Computed values

Formula & Space group & System & Method & Remark & Volume [Å³ per atom] & observed \\
\hline
Sn$_{2}$GeSi & Pmm2, #25 & -0.75% isotropic strain within the (001) plane & r2SCAN+D3(BJ) & - & 27.3 & - \\
CdZnGa$_{4}$O$_{8}$ & R3m, #160 & - & DFT-PBEsol & - & 10.9 & - \\
MgPb$_{3}$SnS$_{5}$ & R3m, #160 & - & PET-OMAD-S (machine-learned potential) & - & 23.6 & - \\
Mg$_{3}$VO$_{4}$ & P2/c, #13 & -1.2% isotropic strain within the (100) plane & DFT-PBEsol & - & 9.2 & - \\
RbLiCu2Br4 & I222 & - & PET-OMAD-S (machine-learned potential) & - & 28.4 & - \\
Ga$_{3}$Al$_{2}$N$_{5}$ & I$\bar{4}$m2, #119 & under an applied pressure of 4 GPa & mBEEF & - & 10.7 & - \\
rhombohedral SbRuO3 & R3c & - & CHGNet 0.3.0 (machine-learned potential) & doubtful: it relaxed to a cell whose proportions differ from the given one's by over 8% & 12.5 & - \\
Tl2BaPtO4 & I-4m2 & - & MACE-MPA-0 (machine-learned potential) & - & 18.9 & - \\
Cr$_{3}$Rh & Pm$\bar{3}$m, #221 & - & rSCAN & - & 12.0 & - \\
InAlPSb & Pmm2 & at 1 GPa & AM05 & - & 27.0 & - \\
BaCuO$_{4}$ & P$\bar{1}$, #2 & - & LDA+U & - & 13.5 & - \\
Zn$_{2}$ZrO$_{4}$ & Imma, #74 & - & r2SCAN+D3(BJ) & - & 11.7 & - \\
TaNiGe & P$\bar{6}$2m, #189 & - & optPBE-vdW & - & 14.5 & - \\
HgZnO$_{2}$ & C222, #21 & - & PET-MAD-S 1.6 (machine-learned potential) & - & 14.3 & - \\
NaAgCdSnO$_{4}$ & I$\bar{4}$, #82 & - & optB86b-vdW & - & 16.3 & - \\
P & Amm2, #38 & -2% isotropic strain within the (001) plane & rev-vdW-DF2 & - & 20.4 & unstrained P (Cmce): volume = 19.03 Å³/atom (293 K, diffraction) \\